Benchmark for ScMn2 Laves phase

Lattice constant a
- calculated, revTPSS: 4.833 Å
- calculated, vdW-DF2: 4.946 Å
- calculated, LAK: 5.453 Å
- calculated, revPBE+D3: 4.82 Å
- calculated, DFT-PBE: 4.875 Å
- calculated, DFT (LDA): 4.774 Å
- calculated, rVV10: 4.894 Å
- calculated, vdW-DF3-opt2: 4.84 Å
- calculated, optB88-vdW: 4.85 Å
- calculated, DFT-PBEsol: 4.827 Å
- calculated, PBE+D3: 4.83 Å
- calculated, vdW-DF-cx: 4.825 Å
- calculated, rev-vdW-DF2: 4.839 Å
- calculated, optB86b-vdW: 4.841 Å
- measured: 5.03 Å (MgZn2 type (C14))
- measured: 5.033 Å (MgZn2 type (C14))
- measured: 5.032 Å (powder)

Lattice constant c
- calculated, vdW-DF2: 8.321 Å
- calculated, LAK: 8.76 Å
- calculated, revTPSS: 8.092 Å
- calculated, revPBE+D3: 8.036 Å
- calculated, optB86b-vdW: 8.045 Å
- calculated, vdW-DF3-opt2: 8.024 Å
- calculated, DFT-PBE: 8.168 Å
- calculated, rev-vdW-DF2: 8.071 Å
- calculated, rVV10: 8.153 Å
- calculated, PBE+D3: 8.058 Å
- calculated, DFT-PBEsol: 7.936 Å
- calculated, DFT (LDA): 7.853 Å
- calculated, vdW-DF-cx: 8.001 Å
- calculated, AM05: 7.932 Å
- measured: 8.253 Å (powder)
- measured: 8.278 Å (MgZn2 type (C14))